Formula; System; Method; Remark; Result; experiment
antipolar o-ZrO2 (Pbca) containing 3.12% Al and 3.12% Gd on a cation basis plus compensating V_O on 1.56% of the O sublattice; zero stress, one Zr30AlGdO63 special quasirandom structure (SQS); HSE06 on r2SCAN+rVV10 geometries; "not checked against measurements; 4f levels left out"; calculated band gap Eg (counting any defect levels) 5.38 eV; -
5-layer stack of BN in Ab Ca Ab Ba Ab stacking; registry given bottom first, anions in caps; optB86b-vdW; not checked against measurements; calculated band gap Eg 4.16 eV; -
ZrO2 (polar orthorhombic Pca2₁) doped with Gd on 6.25% of the cation sublattice and charge-balanced by vacancies on 1.56% of O sites; (111) layer biaxially strained by 0%, one Zr30Gd2O63 quasirandom cell, no configurational averaging; DFT (LDA); "not checked against measurements; 4f levels left out"; calculated band gap Eg (counting any defect levels) 3.53 eV; -
the 180° domain wall on (010) in polar orthorhombic (Pca21) ZrO2; with the tetragonal pattern reversed and the polar layers shifted by half a cell, strained across the polar axis by +1.5% along a and 0% along b; r2SCAN+rVV10; not checked against measurements; "calculated band gap Eg (of a single domain, on the supercell's k-mesh) 4.38 eV; calculated band gap Eg (with the walls, on the supercell's k-mesh) 4.25 eV; valence band maximum relative to that of a single domain 0.07 eV; conduction band offset relative to a single domain -0.06 eV"; -
wurtzite Al0.67Sc0.33N containing 8.33 at.% yttrium relative to total cations; (0001) film, 0% biaxial strain, Al28Sc16Y4N48 SQS cell, homogeneous polarization switching via the h-BN-like structure; HSE06 on r2SCAN+rVV10 geometries; -; calculated band gap Eg (at the transition state) 2.18 eV; -
wurtzite GaN with 8.33% Mg and 8.33% Zr on the cation sublattice; (0001) layer biaxially strained by +2%, one Ga40Mg4Zr4N48 quasirandom cell, no configurational averaging; DFT (LDA); the same calculation in HSE06 missed its lab check; calculated band gap Eg (counting any defect levels) 1.81 eV; -
wurtzite AlN with Zn on 18.8% of the cation sites and compensating vacancies on 6.25% of the N sites; stress-free, one quasi-random Al39Zn9N45 cell; DFT-PBEsol; the same calculation in HSE06 missed its lab check; calculated band gap Eg (counting any defect levels) 1.06 eV; -
ZrO2:Al,F (P21/c monoclinic) with 12.5% cation-site Al and 6.25% anion-site F; zero stress, one Zr28Al4O60F4 special quasirandom structure (SQS); DFT-HSE06; not checked against measurements; calculated band gap Eg (counting any defect levels) 5.51 eV; -
rutile TiO2; (111) epi layer, imposed strain = 25% of the fully clamped value on IrO2, sp. gr. C2/m; r2SCAN+rVV10; "not checked against measurements; its symmetry isn't settled"; calculated band gap Eg 2.21 eV; -
calcium and hafnium co-doped AlN, hexagonal BN-like polymorph with planarity enforced, 4.17% and 4.17% of cation sites respectively; zero stress, one Al44Ca2Hf2N48 special quasirandom structure (SQS); HSE06 on r2SCAN+rVV10 geometries; this method missed its lab check; calculated band gap Eg (counting any defect levels) 4.06 eV; -
ilmenite-type BiScO3; stress-free, space group R-3; HSE06 on r2SCAN+rVV10 geometries; "not checked against measurements; the ilmenite-type cell's phonons weren't tested"; calculated band gap Eg 4.05 eV; -
Ti-doped tetragonal ZrO2 (P42/nmc) with 6.25% of the cation sites substituted; in-plane lattice fixed to the polar phase's (111) plane at +2% biaxial strain, most stable orientation of this phase, one Zr30Ti2O64 special quasirandom structure; HSE06 on r2SCAN+rVV10 geometries; not checked against measurements; calculated band gap Eg (counting any defect levels) 5.14 eV; -
Mg-doped layered hexagonal ZnO (25% of cation sites, layers held flat); zero stress, one Zn36Mg12O48 special quasirandom structure (SQS); HSE06 on r2SCAN+rVV10 geometries; this method missed its lab check; calculated band gap Eg (counting any defect levels) 3.05 eV; -
antiparallel bilayer of GaSe-type AlTe on InSe in AbbA BaaB stacking; site order bottom to top, uppercase = anion, coherently strained layers; HSE06 on r2SCAN+rVV10 geometries; not checked against measurements; calculated band gap Eg 1.67 eV; -
wurtzite GaN with 8.33% Mg and 4.17% Nb on the cation sublattice; stress-free, single Ga42Mg4Nb2N48 special quasirandom structure, lowest-barrier path found without constraints for polarization reversal in 48 formula units; HSE06 on r2SCAN+rVV10 geometries; -; calculated band gap Eg (at the transition state) 2.79 eV; -
perovskite SrTiO3 with 1 Y for Ti and 1 interstitial H in 4 formula units; lowest arrangement found, stress-free, space group P1; HSE06 on r2SCAN+rVV10 geometries; not checked against measurements; calculated band gap Eg 3.55 eV; -
bilayer of H-MoSTe (Te-Mo-S from the bottom) on WSe2 in AbA BcB stacking; site order bottom to top, uppercase = anion, coherently strained layers; r2SCAN+rVV10; not checked against measurements; calculated band gap Eg 0.88 eV; -
wurtzite GaN with La on 41.7% of the cation sites; stress-free, one quasi-random Ga28La20N48 cell; r2SCAN+rVV10; the same calculation in HSE06 missed its lab check; calculated band gap Eg (counting any defect levels) 1.30 eV; -
aluminum-doped Hf0.5Zr0.5O2, monoclinic P21/c polymorph, 6.25% cation-site substitution, 1.56% of O sites vacant as compensation; in-plane lattice fixed to the polar phase's (001) plane at +2% biaxial strain, most stable orientation of this phase, one Hf15Zr15Al2O63 special quasirandom structure; DFT (LDA); not checked against measurements; calculated band gap Eg (counting any defect levels) 3.70 eV; -
zinc-doped tetragonal ZrO2 (space group P42/nmc) with Zn on 3.12% of its cation sites and compensating vacancies on 1.56% of its O sites; in-plane lattice fixed to the polar phase's (111) plane at 0% biaxial strain, most stable orientation of this phase, one Zr31ZnO63 special quasirandom structure; DFT-PBEsol; not checked against measurements; calculated band gap Eg (counting any defect levels) 3.95 eV; -
wurtzite AlN with Lu on 8.33% of the cation sites; (0001) film at -2% biaxial strain, one quasi-random Al44Lu4N48 cell, uniform polarization reversal through the layered hexagonal structure; HSE06 on r2SCAN+rVV10 geometries; -; calculated band gap Eg (at the transition state) 4.09 eV; -
bilayer of WSSe (S-W-Se from the bottom) on MoSSe (S-Mo-Se from the bottom) in AbA CaC stacking; site order bottom to top, uppercase = anion, coherently strained layers; HSE06 on r2SCAN+rVV10 geometries; not checked against measurements; calculated band gap Eg 1.55 eV; -
anatase-type SnO2; -; r2SCAN+rVV10; this method missed its lab check; calculated band gap Eg 2.32 eV; SnO2 (rutile, P42/mnm): band gap 3.8 eV (powder, UV-vis-NIR diffuse reflectance)
wurtzite AlN:Ge with 6.25% cation-site substitution and 2.08% of cation sites vacant for charge compensation; zero stress, one Al44Ge3N48 special quasirandom structure (SQS); r2SCAN+rVV10; the same calculation in HSE06 missed its lab check; calculated band gap Eg (counting any defect levels) 3.14 eV; -